Calculated properties

| compound | symmetry | case | method | remark | result | observed |
|---|---|---|---|---|---|---|
| Gd₂NCl₃ | #2 | - | DFT-r2SCAN | the magnetic order is undecided | magnetic moment 0.00 μB/atom | - |
| WCoCa₂O₆ | #14 | - | r²SCAN+U | - | largest atomic magnetic moment 2.62 Bohr magnetons; saturation magnetisation μ_0M_s 0.00 T; energetic preference for ferromagnetism over the lowest-lying alternative ordering -7 meV per magnetic atom | - |
| α-WSnO₄ | - | - | DFT-r2SCAN | - | magnetic moment 0.00 μB/atom | - |
| WBiBaKO₆ | #216 | - | r²SCAN+rVV10 | - | conduction-band density of states effective mass 2.50 m0; hole density-of-states effective mass 0.84 m0; smallest splitting between the lowest and next conduction bands near the conduction band minimum 0.29 eV; effective electron mass mn* in the direction of lowest mass 1.08 m0; maximum directional electron effective mass 1.08 m0; splitting between the spin-up and spin-down conduction band minima 0.00 eV | - |
| V₇NiBa₂₄O₄₀ | #119 | - | r²SCAN+U | - | formation energy from the elements -2.89 eV/atom | - |
| Pt3Bi2S2 | I213 | - | r²SCANh | - | cell volume per atom 21.7 Å^3/atom | volume 21.25 Å³/atom (diffraction) |
| CuWTi | #129 | - | DFT-r2SCAN | - | γ (most stable face and termination) 2.08 J/m² | - |
| Ir₃MnDy₂ | #194 | - | DFT-r2SCAN | - | cell volume per atom 17.7 Å^3/atom | - |
| La2Rh4In3 | Cmce | - | DFT-r2SCAN | - | shear modulus μ 40 GPa; modulus of elasticity 107 GPa | - |
| 1T-SiTe₂ | - | (101̄1) surface | r²SCAN+rVV10 | - | γ_surf 0.24 J/m² | - |
| ZnAgTb₂ | #123 | - | r²SCAN+rVV10 | - | formation energy from the elements -0.37 eV/atom | - |
| Ga₈ZrC₇ | #166 | - | DFT-r2SCAN | - | B0 156 GPa | - |